Simulation summary

Experiment gives bulk Ir (fcc, Fm-3m) a band gap of 0 eV (a metal, no gap). We ran revPBE on the (001) surface of fcc Ir (Fm-3m) (21.1 Å film) and found that its computed VBM–CBM gap is 0.00 eV. We ran LDA on Si3GeO8 (P3m1) and found that its computed VBM–CBM gap is 4.80 eV. Measurements on bulk Y2O3 (cubic bixbyite, Ia-3) find an optical gap of 5.71 eV (powder, diffuse reflectance). When the (0001) facet of A-type Y₂O₃ (P-3m1, #164) (11.6 Å thin film) is calculated with r²SCAN, the computed VBM–CBM gap is 4.79 eV. When CuAgIn₂S₄ (Ama2, #40) is calculated with HSE06 (remark: doubtful: the step to a band edge, which was taken from another method's bands, may not hold here), the computed VBM–CBM gap is 0.00 eV.